First-principles data

Within an estimate of Ce³⁺'s light (PBEsol ΔSCF and a learned potential's force constants, scaled to measurement), CaSbF5 (space group Cc) is found to have an estimated Ce³⁺ 5d→4f emission energy of 3.90 eV.
Ba3SrSb2O9 (space group P63/m) was studied in an estimate of Ce³⁺'s light (r²SCAN+U ΔSCF and a learned potential's force constants, scaled to measurement), where its estimated Ce³⁺ 5d→4f emission energy equals 2.89 eV.
GdICl2 (space group P21/m) was studied in an estimate of Ce³⁺'s light (PBEsol ΔSCF and a learned potential's force constants, scaled to measurement), where its estimated Ce³⁺ 5d→4f emission energy equals 3.20 eV.
Li3LuCl6 (space group C2) was studied in an estimate of Ce³⁺'s light (r²SCAN+U ΔSCF and a learned potential's force constants, scaled to measurement), where its estimated Ce³⁺ 5d→4f emission energy equals 3.47 eV.